Simulation summary

When the gold gallium telluride Au<sub>2</sub>GaTe<sub>3</sub> (#9) is calculated with r2SCAN, the net magnetic moment is 0.0 μB per atom.
When Ca<sub>3</sub>Ni<sub>2</sub>Ga<sub>9</sub> intermetallic (#71) is calculated with r2SCAN, the net magnetic moment is 0.0 μB per atom.
When ZnInAsTe (#31) (element: Te) is calculated with r2SCAN, initial state alone, the mean initial-state estimate of the Te 3d5/2 binding energy is 571.48 eV and the range of the initial-state estimates of Te 3d5/2 over the sites is 0.00 eV.
When AgBiOTe (P4/nmm) is calculated with HSE06, the calculated band gap is 0.7 eV.
We ran the study of adsorption in HSE06 (starting from r2SCAN's structures) on a (10-1) slab of Sc<sub>2</sub>GeO<sub>5</sub> (#15) (slab: large) and found that its adsorption energy of OH by HSE06 is 2.08 eV.
We ran r2SCAN on interstitial H in Mo3C2 (R-3c) (remark: in a cell of 10 atoms) and found that its binding energy of one added H atom is -0.15 eV and its volume that one added H atom takes up is 0.9 Å³.
We ran G0W0 with the Bethe-Salpeter equation (from r2SCAN) on ScAsO<sub>3</sub> (#160) and found that its energy of the lowest direct exciton by G0W0 and the Bethe-Salpeter equation is 5.97 eV and its calculated binding energy of the exciton that the optical gap counts is 0.76 eV.
When 2-manganese tetraphosphide is calculated with DD-r2SCANH, the excess of the least direct gap over the band gap by DD-r2SCANH is 0.11 eV.
When the calcium gallium oxide Ca<sub>5</sub>Ga<sub>6</sub>O<sub>14</sub> (#36) is calculated with r2SCAN, of the electrons alone, at long wavelengths, the birefringence is 0.005 and the refractive index is 1.797.
We ran r2SCAN on a (001) slab of CsDySiS<sub>4</sub> (#19) and found that its surface energy is 0.2 J/m².
We ran G0W0 with spin-orbit coupling on the gallium titanium tantalum oxide GaTiTaO<sub>6</sub> (#102) and found that its calculated band gap is 3.8 eV.
We ran derived from a search for surface states (r2SCAN) on the strontium zinc nitride SrZn<sub>2</sub>N<sub>2</sub> (#164) and found that its share of the crystal's semilocal gap that the face keeps is 96 %.
We ran G0W0@r2SCAN (with r2SCAN's spin-orbit coupling added) on MgZnSi<sub>2</sub>P<sub>4</sub> (#82) and found that its calculated least direct gap by G0W0 with spin-orbit coupling is 2.22 eV and its calculated excess of the least direct gap over the band gap by G0W0 with spin-orbit coupling is 0.00 eV.
When the (11-1) surface of Li3La2(BO3)3 (P21/c) is calculated with r2SCAN, the surface energy is 0.8 J/m².
We ran r2SCAN+U on the lithium manganese oxide Li<sub>4</sub>Mn<sub>3</sub>O<sub>7</sub> (#2) and found that its free energy of adsorbed OH is 1.16 eV, its overpotential of oxygen evolution is 0.42 V, its free energy of the step from OH to O is 1.62 eV and its distance from 1.6 eV of the free energy of the step from OH to O is 0.02 eV.
We ran HSE06 on manganese bismuth selenide (Bi<sub>2</sub>MnSe<sub>4</sub>) (#12) and found that its calculated band gap is 1.5 eV.
We ran HSE06 on La<sub>16</sub>SnSi<sub>23</sub>O<sub>72</sub> (#8) and found that its calculated band gap with spin-orbit coupling is 5.50 eV.
When Zr3AsTe3 (P63/m) is calculated with r2SCAN, the net magnetic moment is 0.0 μB per atom.
In the lab, TiRu (Pm-3m) shows a volume of 14.47 Å³/atom (diffraction). We ran r2SCAN on B2 TiRu (#221) and found that its volume is 14 Å³ per atom.
When TiPdCu<sub>2</sub> intermetallic (#59) is calculated with r2SCAN+rVV10, the bulk modulus is 174 GPa.
When HoY<sub>3</sub> intermetallic (#194) is calculated with r2SCAN, the shear modulus is 29 GPa and the Young's modulus is 70 GPa.
When Na3Ca2SbS6 (C2/m) is calculated with r2SCAN, the net magnetic moment is 0.0 μB per atom.
When the neutral In vacancy (V<sub>In</sub>) in defect chalcopyrite mercury indium selenide (In-rich regime) is calculated with r2SCAN+rVV10, the formation energy is 3.6 eV.
We ran r2SCAN on Cu<sub>2</sub>ZnSnSe<sub>2</sub>S<sub>2</sub> (#31) and found that its formation energy is -0.5 eV per atom.
When a (10-10) slab of θ-tantalum(III) nitride is calculated with r2SCAN, the adsorption energy of H by r2SCAN is -1.35 eV.
We ran PBEsol on the magnesium mercury cadmium sulfide Mg<sub>2</sub>HgCdS<sub>4</sub> (#121) and found that its binding energy of a hydrogen-like donor is 29.6 meV, its orbital radius of a hydrogen-like donor is 25.3 Å and its static permittivity that screens a point charge is 9.6.
We ran band alignment in G0W0 (on r2SCAN's bands) on the (130) surface of BiMg2O2(AsO4) (Cmcm) (remark: about 0.6 eV more on a face of like energy) and found that its ionisation energy by G0W0 is 8.35 eV, its electron affinity by G0W0 is 2.52 eV and its barrier for holes from GaAs by G0W0 at the most stable face is 2.62 eV.
We ran r2SCAN+rVV10 on the lanthanum copper germanide LaCu<sub>3</sub>Ge (#63) and found that its shear modulus is 31 GPa and its Young's modulus is 84 GPa.
We ran LDA on the (011) surface of Zr3InN (Cmcm) and found that its work function is 3.9 eV.
We ran r2SCAN+U on trinickel bis(orthophosphate) (Ni<sub>3</sub>(PO<sub>4</sub>)<sub>2</sub>) (#64) (remark: the magnetic order is undecided) and found that its net magnetic moment is 0.2 μB per atom.
We ran r2SCAN on Zr<sub>6</sub>PtSn intermetallic (#200) and found that its density is 8.47 g/cm³, its energy above competing phases is 22 meV/atom, its cohesive energy is 5.88 eV/atom and its states at Fermi level is 1.08 per eV per atom.
When a (010) slab of yttrium carbide Y<sub>3</sub>C (#71) is calculated with r2SCAN+D4, the surface energy is 0.9 J/m².